Calculated properties

Within r2SCAN, Cd3Sn3Bi2AsSb3 [Cm, monoclinic] is found to have an energy of formation of -0.01 eV/atom.
Within r2SCAN+SOC, Hf3TaC2N2 [P4/mmm, tetragonal] is found to have an energy of formation of -1.42 eV/atom.
Within HSE06, ordered Zn0.8Hg0.2S0.2Te0.8 [R3m, rhombohedral] is found to have an energy of formation of -0.55 eV/atom.
Within PBEsol, In3Ga3Sb5P [Cm, monoclinic] is found to have an energy of formation of -0.08 eV/atom.
Within AM05, HfZr2Ru3 [P4/mmm, tetragonal] is found to have an energy of formation of -0.68 eV/atom.
Within TM, TaAu2 [I4/mmm, tetragonal] is found to have an energy of formation of 0.05 eV/atom.
Within PBEsol, BSiSbN4 [R3, rhombohedral] is found to have an energy of formation of -0.40 eV/atom.
Within r2SCAN, Hf2GaP [Cmcm, orthorhombic] is found to have an energy of formation of -0.99 eV/atom.
Within rev-vdW-DF2, VWGe [P-62m, hexagonal] (remark: doubtful: it includes the strain energy of another functional's geometry) is found to have an energy of formation of 0.00 eV/atom.
ordered Al0.75In0.25Te [I-42m, tetragonal] was studied in HSE06, where its energy of formation equals -0.18 eV/atom.
SrCaNBr [R3m, rhombohedral] was studied in BLYP+D3(BJ), where its energy of formation equals -2.10 eV/atom.
HfFeS2 [P-31m] was studied in r2SCAN (remark: not the ground state), where its energy of formation equals -0.98 eV/atom.
SrLaPd6Au4 [Immm, orthorhombic] was studied in OFR2, where its energy of formation equals -0.56 eV/atom.
Sr2CaAu [P4mm] was studied in PBEsol, where its energy of formation equals -0.37 eV/atom.
ZrRuAu2 [P4/mmm] was studied in AM05, where its energy of formation equals -0.42 eV/atom.
BaTiAsPS8 [P3, trigonal] was studied in HSE06, where its energy of formation equals -0.81 eV/atom.
Within PET-OMAD-S (machine-learned potential), Pt3In2S2 [R-3m, rhombohedral] is found to have an energy of formation of -0.43 eV/atom.
Ag2HgGeS2Se2 [Fmm2] was studied in PBEsol, where its energy of formation equals -0.20 eV/atom.
SnSb4Te7 [P-3m1, trigonal] was studied in rVV10, where its energy of formation equals -0.15 eV/atom. As measured, it has a formation enthalpy of -202.4 kJ/mol (powder, 298 K, EMF of concentration cells).
ordered Mg0.5Hg0.5F2 [P4/mmm, tetragonal] was studied in BLYP, where its energy of formation equals -2.82 eV/atom.
Ba2HgTe2F2 [P-4m2] was studied in PBEsol, where its energy of formation equals -2.24 eV/atom.
Within SevenNet-0 (machine-learned potential), AlGa3N3As [Cm, monoclinic] is found to have an energy of formation of -0.28 eV/atom.
Within MACE-MPA-0 (machine-learned potential), Ag2ZnGa [Cmmm] is found to have an energy of formation of -0.01 eV/atom.
Within PET-OMAD-S (machine-learned potential), TiMoN [Pmn21, orthorhombic] is found to have an energy of formation of -1.09 eV/atom.